DFT results

PBE run on MgSiP₂ in P3m1 finished: density of states within about 0.2 eV of the Fermi energy = 0.152 states/eV per atom, average Fermi velocity = 2.443 10⁵ m/s
PBEsol run on hexagonal diamond Si in P63/mmc finished: cell volume per atom = 20 A^3/atom; vs experiment: Si (Fd-3m): volume = 20.02 Å³/atom (298 K, diffraction)
r²SCAN run on MgMn₄S₆ in R3̄ finished: density of states within about 0.4 eV of the Fermi energy = 0.490 states/eV per atom, spin polarization around the Fermi energy = -35.71 %, maximum local spin moment = 4.279 μB
PW91 run on CoNi₂Cu₃Sn₂ in Pm finished: density of states within about 0.2 eV of the Fermi energy = 0.597 states/eV per atom